Computed values

RbAg2TlSe2 (P-3m1), P-3m1 order with 62% unlike pairs by PET-MAD-S 1.6 (machine-learned potential) → volume 28.1 Å³/atom
MnFeCo3Ni2Pd (C2/m) by DFT-PBEsol → volume 11.3 Å³/atom
ordered In0.75Al0.25P (Cm) by BLYP+D3 → volume 25.6 Å³/atom
Hg3SeTe2 (I-4m2) by DFT-PBEsol → volume 32.8 Å³/atom
WO3 (P-421m) by DFT-r2SCAN → volume 14.0 Å³/atom; vs lab value: WO3 (P21/c): volume 13.22 Å³/atom (diffraction)
AuCu5 (P-62m) by TM → volume 12.3 Å³/atom
Heusler UNi2Sn by DFT-r2SCAN → volume 16.6 Å³/atom; vs lab value: volume 17.05 Å³/atom (diffraction)
CaS2 (C2/c) by DFT-PBEsol → volume 21.5 Å³/atom
CuAuAgSn2 (P3m1) by HISS → volume 20.4 Å³/atom
CSe2 (Pa-3), at 0.5 GPa by DFT (LDA) → volume 24.6 Å³/atom
Rb4MoS4 (P-43m) by DFT-PBEsol → volume 32.0 Å³/atom
Ir3Zn4 (R-3m) by SevenNet-l3i5 (machine-learned potential) → volume 15.4 Å³/atom
Ta3W2Mo3 (Pmmm), -1% biaxial strain in the (001) plane by EAM (force field) → volume 16.3 Å³/atom
SbAsTe3 (Pm), Pm order with 67% unlike pairs by DFT-PBEsol → volume 31.2 Å³/atom
YCo2NiGa4 (R-3m), -1% uniaxial strain along [0001] by DFT-PBEsol → volume 14.5 Å³/atom
CO2 (Fm-3m), at 4 GPa by rev-vdW-DF2 → volume 7.3 Å³/atom; vs lab value: CO2 (Pa-3) at ambient pressure: volume 14.82 Å³/atom (150 K, diffraction)
Sc3In3Sb2S4 (P-1) by PET-OMat-S (machine-learned potential) → volume 24.9 Å³/atom
In3Ga3NP4As (P1), -0.75% biaxial strain in the (010) plane by r2SCAN+D4 → volume 21.0 Å³/atom
MgHg2Se3 (P-3m1) by SCAN+rVV10 → volume 22.5 Å³/atom
glaserite-type K3ErV2O8 (P-3m1) by PET-OMat-S (machine-learned potential) → volume 17.0 Å³/atom; vs lab value: volume 16.26 Å³/atom (293 K, diffraction)
Mo2S3 (P21/m) by DFT-r2SCAN → volume 16.7 Å³/atom; vs lab value: volume 16.48 Å³/atom (diffraction)
NiAs-type TiSe, at 3 GPa by DFT-HSE06 → volume 16.3 Å³/atom; vs lab value: TiSe (P63/mmc) at ambient pressure: volume 17.06 Å³/atom (diffraction)
VPdN2 (I-42d) by PET-OMat-S (machine-learned potential) → volume 12.1 Å³/atom
Ni5In3 (Cmmm) by DFT-HSE06 → volume 13.9 Å³/atom
In2BiSe (R-3m) by r2SCAN+D4 → volume 27.5 Å³/atom
HfSn4S4Se6 (P3m1), +2% biaxial strain in the (0001) plane by r2SCAN+D3(BJ) → volume 25.4 Å³/atom
FeAg7 (I4/mmm) by DFT-PBEsol → volume 16.2 Å³/atom
Ba3Ga2Ge2 (Immm) by MACE-MPA-0 (machine-learned potential) → volume 31.3 Å³/atom
SnGe3Se3Te (Amm2), +2% biaxial strain in the (100) plane by DFT (LDA) → volume 24.3 Å³/atom
Al5N3As2 (R3m) by PET-OMat-S (machine-learned potential) → volume 14.4 Å³/atom
Nb7Co (Im-3m) by r2SCAN+rVV10 → volume 17.0 Å³/atom
CsRb2ReO4 (P-42c) by DFT-r2SCAN → volume 22.2 Å³/atom